With r2SCAN+rVV10, we obtain for BaNiGa3 in I4mm a DOS near EF (about ±0.2 eV) of 0.544 states/eV per atom.

Calculations on the (100) surface of KCO2H in Cmcm (5.8 Å film) with DFT-LDA yield a calculated bandgap energy of 3.97 eV.

Calculations on In incorporated on the Mg sublattice in MgYAu2 in Fm-3m (1/8 substitution) with HSE12s yield a DOS near EF (about ±0.4 eV) of 0.452 states/eV per atom.

With PET-MAD-S 1.6 (machine-learned potential), we obtain for a neutral Hf vacancy in Mg3Hf2 in R-3m (35-atom cell, Mg-rich) a formation energy E_f of 2.22 eV.

With r2SCAN+SOC, we obtain for RuNiCu4Al6 in P4mm a DOS near EF (about ±0.4 eV) of 0.235 states/eV per atom.

With r2SCAN meta-GGA, we obtain for Zn incorporated on the Al sublattice (12-fold site) in ZrCu4Al8 in C2/m (1/16 substitution) a unit-cell edge length a of 9.984 angstrom, a lattice parameter b of 8.595 angstrom, a unit cell dimension c of 5.052 angstrom, an average bond length at the dopant site (12 nearest neighbors) of 2.712 angstrom and a relative variation of the volume per atom of -0.459 %.

Calculations on a neutral Ca-on-Al antisite defect in CaCuZnAl in R3m (calculated in a cell of 32 atoms) with AM05 yield a DOS near EF (about ±0.4 eV) of 0.442 states/eV per atom.

With HISS, we obtain for a neutral missing Ga atom (site 4 of 5) in Ga7AlN6P2 in Pm (calculated in a cell of 32 atoms) a calculated largest Eg near the Fermi energy of 0.919 eV, a calculated E_LUMO − E_HOMO of 0.463 eV, a cell spin magnetic moment of 1 μB and a largest on-site spin moment of 0.672 μB.

Calculations on the (10-10) surface of CaAg2In in P63/mmc (4.1 Å film) with WC (remark: doubtful) yield a DOS near EF (about ±0.2 eV) of 0.468 states/eV per atom.

With r2SCAN meta-GGA, we obtain for a neutral Ta-on-Ru antisite in Ta3Ru in Fm-3m (32-atom cell) a DOS near EF (about ±0.4 eV) of 0.637 states/eV per atom.

Calculations on RuRhPt2Al4 in P4mm with DFT (PBEsol) yield a DOS near EF (about ±0.4 eV) of 0.290 states/eV per atom.

With SevenNet-l3i5 (machine-learned potential), we obtain for the (001) surface of LaSn in Cmcm (11.0 Å film) a surface energy per unit area of 0.58 J/m2.

Calculations on YNbO4 in P2/c with HSEsol yield a calculated minimum vertical band gap of 5.375 eV. When YNbO4 (C2/c) is measured, the band gap is 4.4 eV (transmittance).

With r2SCAN meta-GGA, we obtain for Ni7In3 in C2/m a unit-cell edge length a of 13.53 angstrom, a lattice parameter b of 3.821 angstrom, a unit cell dimension c of 5.275 angstrom, a mass density of 9.561 g cm⁻³, a mean nearest-neighbour (NN) spacing of 2.550 angstrom and a β (conventional cell) of 105.8 deg.

Calculations on the (10-10) surface of CaBi in P63/mmc (thickness t = 8.4 Å) with SG4 (remark: doubtful) yield a work function of 2.76 eV.

With r2SCAN-L, we obtain for Hf incorporated on the Zr sublattice in ZrPdAs in P31m (1/9 substitution) a DOS near EF (about ±0.4 eV) of 0.607 states/eV per atom.

With PBEsol+D3, we obtain for a 2D slab of Sn3TeSe8 in R-3m (2 ML) an electron affinity χ of 5.27 eV.

Calculations on MgCr5Te6Se2 in R3m with HSE06 hybrid DFT yield a net magnetization of 1.14 μ_B/atom.

With mBEEF, we obtain for Sn incorporated on the As sublattice in LaAuAs in P63/mmc (1/8 substitution) (remark: doubtful: it includes the strain energy of another functional's geometry) an energy of substitution of 0.59 eV.

With r2SCAN-L, we obtain for GaAl2P2Sb in Cm a calculated bandgap energy of 1.09 eV.

Calculations on Ga7Te10 in R32 with r2SCAN+D3(BJ) yield a calculated largest Eg near the Fermi energy of 1.163 eV and a calculated E_LUMO − E_HOMO of 1.163 eV.

Calculations on Ga incorporated on the Fe sublattice (site 1 of 2) in Fe3O4 in Amm2 (1/18 substitution) with r2SCAN+rVV10 yield a DOS near EF (about ±0.4 eV) of 0.243 states/eV per atom, a spin polarisation near the Fermi level of -19.13 %, a cell spin magnetic moment of 5.003 μB and a largest on-site spin moment of 3.895 μB.

Calculations on Ga incorporated on the Zn sublattice (12-fold site) in Sc2Cu2Zn3 in C2/m (1/12 substitution) with HSE06 hybrid DFT yield a DOS near EF (about ±0.4 eV) of 0.444 states/eV per atom.

Calculations on La2FePdO6 in R-3 with DFT (PBEsol) (remark: not the ground state) yield a net magnetization of 0.34 μ_B/atom.

With HISS, we obtain for Fe incorporated on the In sublattice in L12 Pt3In (1/8 substitution) a DOS near EF (about ±0.4 eV) of 0.319 states/eV per atom, a spin polarisation near the Fermi level of -21.19 % and a largest on-site spin moment of 3.928 μB.

With PBEsol+DMFT, we obtain for Mn incorporated on the Cr sublattice in CrN in I4/mmm (1/16 substitution) a max. long-lived d moment (PM state) of 3.090 μB and a largest instantaneous d-electron local moment of 3.294 μB.

Calculations on the (001) surface of FeCr2S4 in C2/m (thickness t = 15.3 Å) with HSE06 hybrid DFT (remark: doubtful: it includes the strain energy of another functional's geometry) yield a surface energy per unit area of -2.64 J/m2.

With WC, we obtain for Nb2Si3C5 in P3m1 (remark: doubtful: it includes the strain energy of another functional's geometry) an enthalpy of formation of 0.05 eV/atom.

Calculations on the neutral H interstitial in SnSiGe2 in Amm2 (calculated in a cell of 32 atoms) with r2SCAN meta-GGA yield a maximum displacement of a host atom from its unrelaxed position of 0.566 angstrom.

Calculations on Sr2HfZrO6 in I4/m with r2SCAN meta-GGA yield an enthalpy of formation of -3.69 eV/atom.

Calculations on Ga2SiTe in I-42d with PET-OMat-S+D3(BJ) (machine-learned potential) yield an elastic modulus C44 of 38.26 GPa, a max. Γ phonon freq. (computed cell) of 404.1 cm^-1, a Poisson's ratio from the Hill-averaged bulk and shear moduli of 0.264, a longitudinal sound velocity vl (polycrystalline) of 4.388 km s⁻¹, a shear sound speed (polycrystalline) of 2.486 km s⁻¹ and an elastic-constant Debye temperature TD of 278.9 K.

Calculations on the (110) surface of NiTeO4 in Imma (thickness t = 4.3 Å) with DFT (PBEsol) (remark: not the ground state) yield an electron affinity χ of 5.40 eV.